{"compound": "TaWS4", "space_group": "Cm", "system": "nanosheet, 1L", "method": "PBE", "remark": "doubtful: it includes the strain energy of another functional's geometry", "heat of formation [eV atom⁻¹]": -1.01}
{"compound": "W2MoS3Se3", "space_group": "Cm", "system": "nanosheet, 2 monolayers", "method": "optB88-vdW", "remark": "doubtful", "conduction band minimum below the vacuum level [eV]": 4.29}
{"compound": "ordered Cd0.25Zn0.75O", "space_group": "R3m", "system": "Li_Zn (site 2 of 3), 1 of 12 replaced", "method": "PBE+D3(BJ)", "ΔE_sub [eV]": 0.52}
{"compound": "cubic BAs", "system": "Li_i^×, calculated in a cell of 54 atoms", "measured": "undoped BAs (zincblende, F-43m): band gap 1.82 eV", "method": "PBEsol", "calculated widest gap in the density of states around E_F [eV]": 1.100, "calculated highest occupied to lowest unoccupied eigenvalue gap [eV]": 0.000}
{"compound": "reidite (ZrSiO4)", "measured": "volume 9.81 Å³/atom (diffraction)", "method": "PBE", "volume [Å³ per atom]": 10.1}
{"compound": "RuNi", "space_group": "R-3m", "system": "(10-10) facet, 5.2 Å thick layer", "method": "PBE", "electron work function [eV]": 4.72}
{"compound": "Sc4YN5", "space_group": "C2/m", "system": "V_Sc^× (site 2 of 2), calculated in a cell of 50 atoms", "method": "r2SCAN+D3(BJ)", "calculated widest gap in the density of states around E_F [eV]": 0.735, "calculated highest occupied to lowest unoccupied eigenvalue gap [eV]": 0.000}
{"compound": "Ag", "space_group": "Fm-3m", "system": "(111) surface, 12.0 Å film", "method": "PBEsol", "DOS within ~0.2 eV of E_F [states/eV per atom]": 0.290}
{"compound": "ordered ZnS0.5Se0.5", "space_group": "R3m", "system": "(11-20) facet, 5.8 Å thick layer", "method": "HSE06@PBE", "VBM depth below vacuum [eV]": 6.54}
{"compound": "orthorhombic CsPbBr3", "method": "r2SCAN0", "calculated E_gap [eV]": 4.65}
{"compound": "Ga4SbAs2P", "space_group": "P-42m", "method": "PBE", "heat of formation [eV atom⁻¹]": -0.28}
{"compound": "AgTcO4", "space_group": "I41/a", "system": "(001) facet, 11.1 Å thick layer", "method": "WC", "calculated E_gap [eV]": 1.07}